Computed values

[r2SCAN+D3(BJ)-ATM] K2LiScI3Br3 (Cm): computed bandgap = 2.74 eV
[DD-RSH-CAM] LuNbO4 (C2/m): computed bandgap = 6.36 eV
[B3PW91] NaBaP (P4/nmm): computed bandgap = 1.58 eV
[GW (G₀W₀@r2SCAN)] TlAlPAs (Cm): computed bandgap = 0.89 eV
[GLLB-SC] delafossite ScCuO2 (R-3m), -3.6% uniaxial strain along [0001], other dimensions held: computed bandgap = 4.86 eV [experiment: unstrained ScCuO2 (3-layer polytype, R-3m): optical gap 3.88 eV (powder, UV-vis absorption spectra)]
[GW (G₀W₀@r2SCAN)] CsRbLi4Cl6 (C2/m): computed bandgap = 8.13 eV
[HSE06+D3(BJ)] Nb3SnS8 (P-3m1): computed bandgap = 0.00 eV
[HSE03] ZnPd2Cu (Fm-3m), -0.8% biaxial strain in the (110) plane: computed bandgap = 0.00 eV
[evGW@r2SCAN] KAg3ZrSe4 (P-43m): computed bandgap = 2.45 eV
[GW (G₀W₀@HSE06)] BaBePH (P3m1): computed bandgap = 2.48 eV
[r2SCAN] SrPd2In5 (C2/m), lattice parameters set to SrCu2In5 values: computed bandgap = 0.00 eV
[r2SCAN+rVV10+SOC] MgZnPbSnTe4 (P2/m): computed bandgap = 0.00 eV
[PBEsol] LaZrPO6 (P312): computed bandgap = 2.99 eV
[DD-PBE0] RbCu3SSe (P3m1): computed bandgap = 3.12 eV
[BEEF-vdW] TiReSi (P-62m): computed bandgap = 0.00 eV
[r2SCAN] InGa2BP4 (R3m), (0001) biaxial strain, ε∥ = +1%, ε⊥ = 0: computed bandgap = 0.33 eV
[HSE06] SrYAg2 (P4/mmm), lattice parameters set to SrCaAg2 values: computed bandgap = 0.00 eV
[HSE06] CsSbO2 (C2/c): computed bandgap = 3.35 eV
[PBEsol] Mn2Fe (C2/c): computed bandgap = 0.00 eV
[LDA] Sn7Ge9 (P3m1): computed bandgap = 0.00 eV
[r2SCAN+SOC] Hf2CuGe (P4/mmm): computed bandgap = 0.00 eV
[HSE06] B3N2P (C222): computed bandgap = 2.40 eV
[HISS] PtTiCuAl (P42/mmc): computed bandgap = 0.00 eV
[HSE06+D3(BJ)] HfSnS4 (P-3m1), +0.5% biaxial strain in the (0001) plane: computed bandgap = 1.90 eV
[PBEsol+DMFT] löllingite (FeAs2): computed bandgap = 0.00 eV [experiment: band gap 0.2 eV (marcasite/loellingite type, 300 to 550 K, thermal gap, from slope Eg/2kT, resistivity vs temperature)]
[r2SCAN] SrO (F-43m), lattice parameters set to BaO values: computed bandgap = 2.44 eV [experiment: unstrained SrO (NaCl type, Fm-3m): band gap 6.0 eV (approximate)]
[LDA] La3Te2S (P-3m1), at 2 GPa: computed bandgap = 0.00 eV
[HISS+SOC] Sc2SnSe4 (C2/m): computed bandgap = 0.85 eV
[r2SCAN50+SOC] CsCdTlCl6 (P312), (0001) biaxial strain, ε = +1.5%: computed bandgap = 6.45 eV
[HSE06] Ca2Pb3O8 (C2/m): computed bandgap = 2.48 eV
[r2SCAN] rutile SnO2, (110) biaxial strain, ε = +1.2%: computed bandgap = 1.49 eV [experiment: unstrained SnO2 (P42/mnm): band gap 3.5 eV (approximate)]
[HSE06] YSH (P63/mmc), (11-20) biaxial strain, ε = +1%: computed bandgap = 2.91 eV